Calculated properties

DFT-LDA run on Nb₂C, film with its surfaces parallel to the (101̄0) planes, roughly 11 Å in thickness, outermost Nb sites occupied by Ta finished: mean density of states in a window of roughly ±0.2 eV centred on EF = 0.784 states/eV per atom
DFT (PBE) run on CaSb2 (P21/m) finished: mean density of states in a window of roughly ±0.2 eV centred on EF = 0.341 states/eV per atom
DFT-LDA run on Ag₃In, film with its surfaces parallel to the (111) planes, approximately 10 Å thick finished: mean density of states in a window of roughly ±0.2 eV centred on EF = 0.420 states/eV per atom
DFT (PBEsol) run on WC-type VN(112̄0), 5.4 Å thick film finished: mean density of states in a window of roughly ±0.2 eV centred on EF = 0.762 states/eV per atom
DFT (PBEsol) run on TaNbAsP(100) (Imm2), 5.0 Å thick film finished: mean density of states in a window of roughly ±0.2 eV centred on EF = 0.702 states/eV per atom
DFT (PBEsol) run on NiCu, (001) film, about 8 Å thick ({311} on the underlying cubic axes) finished: mean density of states in a window of roughly ±0.2 eV centred on EF = 1.256 states/eV per atom
vdW-DF-cx run on TiCu, film with its surfaces parallel to the (100) planes, roughly 8 Å in thickness, outermost Cu sites occupied by Ag finished: mean density of states in a window of roughly ±0.2 eV centred on EF = 1.040 states/eV per atom
r2SCAN meta-GGA run on CrNb₂CN₂(010) (Imm2), 4.3 Å thick film finished: mean density of states in a window of roughly ±0.2 eV centred on EF = 0.380 states/eV per atom, DOS spin polarization near EF = -45.48 %, maximum site-projected spin moment = 3.048 Bohr magnetons
DFT (PBEsol) run on Hf₃ZrN₄(112̄0) (R3̄m), 4.8 Å thick film finished: mean density of states in a window of roughly ±0.2 eV centred on EF = 0.639 states/eV per atom
DFT (PBEsol) run on MnFeB2 (Pmn21), (100) surface, 8.9 Å film finished: mean density of states in a window of roughly ±0.2 eV centred on EF = 0.572 states/eV per atom, DOS spin polarization near EF = -50.13 %, maximum site-projected spin moment = 2.456 Bohr magnetons
DFT (PBE) run on PdNiGe(010) (Amm2), 5.5 Å thick film finished: mean density of states in a window of roughly ±0.2 eV centred on EF = 0.457 states/eV per atom
DFT (PBE) run on FeB-type TiSi (Pnma), (010) surface, 5.5 Å film finished: mean density of states in a window of roughly ±0.2 eV centred on EF = 0.601 states/eV per atom
optB88-vdW run on PtSeTe (P3m1) finished: mean density of states in a window of roughly ±0.2 eV centred on EF = 0.304 states/eV per atom
PW91 run on RuRhAl2, (110) film, about 10 Å thick, with Ge for the outermost Al finished: mean density of states in a window of roughly ±0.2 eV centred on EF = 0.460 states/eV per atom
DFT-LDA run on CdSn₃O₄ (Amm2) finished: mean density of states in a window of roughly ±0.2 eV centred on EF = 0.087 states/eV per atom
optB88-vdW run on NbSSe (R3m), sheet, 1 layer finished: mean density of states in a window of roughly ±0.2 eV centred on EF = 0.930 states/eV per atom
DFT (PBE) run on MoP₂(010) (Cmc2₁), 16.7 Å thick film finished: mean density of states in a window of roughly ±0.2 eV centred on EF = 0.226 states/eV per atom
r2SCAN meta-GGA run on Ni₂Cu₅(100) (C2/m), 4.1 Å thick film (remark: doubtful) finished: mean density of states in a window of roughly ±0.2 eV centred on EF = 0.755 states/eV per atom
r2SCAN meta-GGA run on MoSiC2 (P63mc), (11-20) surface, 6.1 Å film finished: mean density of states in a window of roughly ±0.2 eV centred on EF = 0.303 states/eV per atom
DFT (PBEsol) run on ZrTi₄N₅(001) (I4/m), 4.3 Å thick film finished: mean density of states in a window of roughly ±0.2 eV centred on EF = 0.481 states/eV per atom
DFT-LDA run on 4H-Cu(101̄0) (P6₃/mmc), 8.9 Å thick film (remark: doubtful: the k-mesh, or the interpolation on it, may be too coarse) finished: mean density of states in a window of roughly ±0.2 eV centred on EF = 0.346 states/eV per atom
DFT (PBE) run on VPt₃(111) (Pm3̄m), 9.1 Å thick film finished: mean density of states in a window of roughly ±0.2 eV centred on EF = 1.192 states/eV per atom, DOS spin polarization near EF = 60.32 %, maximum site-projected spin moment = 1.126 Bohr magnetons
DFT (PBEsol) run on Li₂VMoO₄(010) (C2/m), 6.9 Å thick film finished: mean density of states in a window of roughly ±0.2 eV centred on EF = 0.250 states/eV per atom, DOS spin polarization near EF = 17.83 %, maximum site-projected spin moment = 0.555 Bohr magnetons
DFT (PBE) run on TiGeSi (C2/c), (001) surface, 6.5 Å film finished: mean density of states in a window of roughly ±0.2 eV centred on EF = 0.981 states/eV per atom
WC run on fluorite-type ScH₂(110), 10.0 Å thick film finished: mean density of states in a window of roughly ±0.2 eV centred on EF = 0.267 states/eV per atom
DFT (PBEsol) run on Ti₃CN₂(001) (I4/mmm), 19.1 Å thick film finished: mean density of states in a window of roughly ±0.2 eV centred on EF = 0.337 states/eV per atom
DFT (PBEsol) run on RuIr₃O₈(010) (Cmmm), 9.5 Å thick film finished: mean density of states in a window of roughly ±0.2 eV centred on EF = 0.734 states/eV per atom
rev-vdW-DF2 run on ZrNbCN(112̄0) (R3m), 4.8 Å thick film (remark: doubtful) finished: mean density of states in a window of roughly ±0.2 eV centred on EF = 0.451 states/eV per atom
DFT (PBEsol) run on cuprostibite (Cu₂Sb) finished: mean density of states in a window of roughly ±0.2 eV centred on EF = 0.316 states/eV per atom
PBE+D3(BJ) run on HfTiS₂Se₂ (Pm), free-standing 2D crystal, 1-layer slab (remark: doubtful) finished: mean density of states in a window of roughly ±0.2 eV centred on EF = 0.092 states/eV per atom
DFT (PBE) run on RuIrZnSn(110) (P4mm), 4.4 Å thick film finished: mean density of states in a window of roughly ±0.2 eV centred on EF = 1.073 states/eV per atom
r2SCAN meta-GGA run on Heusler VMn₂Al (Fm3̄m) (remark: doubtful) finished: mean density of states in a window of roughly ±0.2 eV centred on EF = 0.654 states/eV per atom, mean magnitude of the group velocity on the Fermi surface = 2.366 10⁵ m/s, DOS spin polarization near EF = -82.31 %, maximum site-projected spin moment = 1.817 Bohr magnetons [experiment: ordered moment = 1.5 μB (for Mn, give or take 0.3, by neutron diffraction)]